Formula & Space group & System & measured & Theory & Result \\
\hline
NaNb4O5F & P4/mmm & - & - & r2SCAN meta-GGA & cell parameter a 4.154 Å; unit cell dimension c 8.237 Å; mass density 5.767 g/cc; ⟨d$_{NN}$⟩ 2.158 Å; shortest bond length from F to its first coordination sphere 2.137 Å; longest F bond length in the first coordination shell 2.137 Å \\
Al$_{5}$C$_{3}$N & P6$_{3}$/mmc & uniaxially strained by -1% along [0001] & unstrained Al5C3N (P63mc): density 3.039 g/cm³ (X-ray density, X-ray diffraction) & DFT (PBEsol) & cell parameter a 3.337 Å; unit cell dimension c 20.62 Å; mass density 3.088 g/cc; ⟨d$_{NN}$⟩ 1.951 Å; shortest bond length from N to its first coordination sphere 1.927 Å; longest N bond length in the first coordination shell 1.983 Å \\
PbCaHf$_{2}$O$_{6}$ & I-42m & - & - & r2SCAN meta-GGA & cell parameter a 5.673 Å; unit cell dimension c 8.259 Å; mass density 8.749 g/cc; ⟨d$_{NN}$⟩ 2.165 Å \\
Ge$_{11}$Si & P3m1 & - & - & r2SCAN meta-GGA & cell parameter a 3.998 Å; unit cell dimension c 19.58 Å; mass density 5.067 g/cc; ⟨d$_{NN}$⟩ 2.441 Å \\
FeCu$_{3}$ & P4/mmm & - & - & DFT (PBEsol) & cell parameter a 3.532 Å; unit cell dimension c 3.676 Å; mass density 8.924 g/cc; ⟨d$_{NN}$⟩ 2.498 Å; shortest bond length from Fe to its first coordination sphere 2.498 Å; longest Fe bond length in the first coordination shell 2.549 Å \\
Al4SbPAs2 & Pm & -3% biaxial strain in the (001) plane & - & DFT (PBEsol) & cell parameter a 6.829 Å; b-axis length 3.941 Å; unit cell dimension c 7.134 Å; mass density 3.746 g/cc; ⟨d$_{NN}$⟩ 2.418 Å; shortest bond length from Sb to its first coordination sphere 2.551 Å \\
trigonal LiNbO$_{3}$ & - & - & a = 5.148 Å (single crystal), density 4.64 g/cm³ (trigonal 3m, single crystal) & DFT (PBE) & cell parameter a 5.189 Å; unit cell dimension c 14.01 Å; mass density 4.507 g/cc; ⟨d$_{NN}$⟩ 1.925 Å; shortest bond length from O to its first coordination sphere 1.886 Å; longest O bond length in the first coordination shell 2.266 Å \\
BaPbZr2O6 & Amm2 & +4.5% biaxial strain in the (001) plane & - & DFT (PBEsol) & cell parameter a 8.701 Å; b-axis length 6.153 Å; unit cell dimension c 5.759 Å; mass density 6.710 g/cc; ⟨d$_{NN}$⟩ 2.193 Å; shortest bond length from Zr to its first coordination sphere 2.068 Å \\
Sc$_{2}$Ir$_{5}$CoB$_{2}$ & P4/mbm & - & a = 9.303, c = 3.031 Å (Ti3Co5B2 type, 298 K) & DFT (PBE) & cell parameter a 9.394 Å; unit cell dimension c 3.036 Å \\
Cd3Ta & I4/mmm & at 8 GPa & - & DFT (PBE) & cell parameter a 4.186 Å; unit cell dimension c 8.583 Å; mass density 11.44 g/cc; ⟨d$_{NN}$⟩ 2.960 Å; mean bond length between the Ta site and its 12 nearest neighbours 2.985 Å \\
WNbCo6 & P-6m2 & at 20 GPa & - & DFT (PBE) & cell parameter a 5.015 Å; unit cell dimension c 4.027 Å; mass density 11.93 g/cc; ⟨d$_{NN}$⟩ 2.431 Å; mean bond length between the Nb site and its 12 nearest neighbours 2.515 Å \\
LiAg3Pd2H4 & Amm2 & - & - & r2SCAN meta-GGA & cell parameter a 4.571 Å; b-axis length 4.582 Å; unit cell dimension c 10.71 Å; mass density 8.105 g/cc; ⟨d$_{NN}$⟩ 1.818 Å; shortest bond length from Pd to its first coordination sphere 1.678 Å \\
Pt$_{4}$GeSi$_{3}$ & Pm & under biaxial strain of +0.5% in the (001) plane & - & DFT (PBE) & cell parameter a 5.738 Å; b-axis length 3.669 Å; unit cell dimension c 6.019 Å; mass density 12.28 g/cc; ⟨d$_{NN}$⟩ 2.448 Å; shortest bond length from Pt to its first coordination sphere 2.421 Å \\
V$_{2}$Mn$_{2}$O$_{5}$F$_{7}$ & C2 & - & - & PBE+U & cell parameter a 9.281 Å; b-axis length 5.207 Å; unit cell dimension c 8.929 Å; interaxial angle β in the conventional cell 108.8 deg \\
Pb$_{3}$ZrTi$_{2}$O$_{9}$ & Cmm2 & - & - & DFT (PBE) & cell parameter a 5.576 Å; b-axis length 16.73 Å; unit cell dimension c 4.572 Å; mass density 7.419 g/cc; ⟨d$_{NN}$⟩ 2.018 Å \\
Sm$_{5}$Fe$_{2}$Bi$_{6}$ & Pbam & - & - & DFT (PBE) & cell parameter a 11.99 Å; b-axis length 14.62 Å; unit cell dimension c 4.413 Å \\
AlIn3PAs3 & Pm & - & - & DFT (PBE) & cell parameter a 5.990 Å; b-axis length 4.246 Å; unit cell dimension c 8.486 Å; mass density 4.826 g/cc; ⟨d$_{NN}$⟩ 2.536 Å; interaxial angle β in the conventional cell 90.10 deg \\
InSbNi$_{2}$O$_{6}$ & R3 & - & a = 5.217, c = 14.017 Å (trigonal corundum-related Ni3TeO6 type, 295 K, hexagonal setting, X-ray powder diffraction) & PBE+U & cell parameter a 5.286 Å; unit cell dimension c 14.21 Å \\
SrLa2Sn3O9 & P-3m1 & at 10 GPa & - & DFT (PBEsol) & cell parameter a 5.732 Å; unit cell dimension c 7.017 Å; mass density 7.199 g/cc; ⟨d$_{NN}$⟩ 2.167 Å; shortest bond length from O to its first coordination sphere 2.005 Å; longest O bond length in the first coordination shell 2.044 Å \\
Ba2RuNbO6 & P4/mmm & - & - & DFT (PBE) & cell parameter a 4.102 Å; unit cell dimension c 8.100 Å; mass density 6.879 g/cc; ⟨d$_{NN}$⟩ 2.175 Å; shortest bond length from O to its first coordination sphere 1.969 Å; longest O bond length in the first coordination shell 2.081 Å \\
MnBi & P6$_{3}$/mmc & under 6 GPa pressure & MnBi (NiAs type, P63/mmc) at ambient pressure: a = 4.27, c = 6.15 Å; MnBi (hexagonal, P63/mmc) at ambient pressure: density 8.8 g/cm³ & DFT (PBEsol) & cell parameter a 4.115 Å; unit cell dimension c 5.476 Å; mass density 10.91 g/cc; ⟨d$_{NN}$⟩ 2.740 Å; shortest bond length from Bi to its first coordination sphere 2.742 Å; longest Bi bond length in the first coordination shell 2.742 Å \\
SnGe3O8 & Cmmm & -2.4% uniaxial strain along [010] & - & DFT (PBEsol) & cell parameter a 6.326 Å; b-axis length 6.275 Å; unit cell dimension c 6.004 Å; mass density 6.474 g/cc; ⟨d$_{NN}$⟩ 1.910 Å; shortest bond length from Ge to its first coordination sphere 1.896 Å \\
calcite-type VBO$_{3}$ & R-3c & under biaxial strain of -1.2% in the (0001) plane & unstrained VBO3 (R-3c): a = 4.573, c = 14.32 Å (diffraction) & DFT (PBEsol) & cell parameter a 4.542 Å; unit cell dimension c 14.60 Å; mass density 4.193 g/cc; ⟨d$_{NN}$⟩ 1.503 Å; shortest bond length from O to its first coordination sphere 1.380 Å; longest O bond length in the first coordination shell 1.380 Å \\
Hf$_{5}$ZrN$_{6}$ & P2/m & under biaxial strain of -1% in the (001) plane & - & r2SCAN meta-GGA & cell parameter a 5.488 Å; b-axis length 3.164 Å; unit cell dimension c 7.909 Å; mass density 12.91 g/cc; ⟨d$_{NN}$⟩ 2.235 Å; shortest bond length from Zr to its first coordination sphere 2.297 Å \\